Simulation summary

moganite (SiO₂) was studied in HSE06, where its calculated least direct gap equals 7.96 eV. Measurements on SiO2 (P42/mnm) find an optical gap of 8.75 eV (single crystal, 290 K, optical absorption threshold).
Within HSE06, YAlGeO₅ (Pbam) (temperature: 300) is found to have a lattice thermal conductivity in its best direction at 300 K by the Boltzmann equation in HSE06 of 11.40 W/(m K), a mean lattice thermal conductivity with one isotope of each element at 300 K by the Boltzmann equation in HSE06 of 10.19 W/(m K), a share of the heat-carrying phonons' scattering that is by four-phonon collisions at 300 K by the Boltzmann equation in HSE06 of 2.7 %, a free path beyond which half of the heat is carried at 300 K by the Boltzmann equation in HSE06 of 59.9 nm, a lattice thermal conductivity along a at 300 K by the Boltzmann equation in HSE06 of 8.38 W/(m K) and a lattice thermal conductivity along b at 300 K by the Boltzmann equation in HSE06 of 10.50 W/(m K).
SrYScTe₄ (P2/m) was studied in HSE06, where its calculated least direct gap equals 1.05 eV, its calculated band gap with spin-orbit coupling equals 0.77 eV, its density equals 5.00 g/cm³ and its energy above competing phases equals 26 meV/atom.
Within r2SCAN, chalcopyrite CuGaSe₂ (I4̄2d) is found to have a lattice thermal conductivity along a at 300 K by the Boltzmann equation in r2SCAN of 8.09 W/(m K), a lattice thermal conductivity along b at 300 K by the Boltzmann equation in r2SCAN of 8.09 W/(m K), a lattice thermal conductivity along c at 300 K by the Boltzmann equation in r2SCAN of 8.73 W/(m K), a free path beyond which half of the heat is carried at 300 K by the Boltzmann equation in r2SCAN of 296.5 nm, a mean lattice thermal conductivity with one isotope of each element at 300 K by the Boltzmann equation in r2SCAN of 8.37 W/(m K) and a share of the heat-carrying phonons' scattering that is by four-phonon collisions at 300 K by the Boltzmann equation in r2SCAN of 15.4 %.